Calculated properties

When carbon dioxide (CO2) [C222_1, #20] is calculated with N12-SX, the theoretical energy band gap is 9.41 eV.

We ran DFT-LDA on LaNbO4 [I41/a] and found that its theoretical energy band gap is 4.22 eV. As measured, LaNbO4 (monoclinic fergusonite, C2/c) has a band gap of 4.35 eV (powder, UV-vis diffuse reflectance).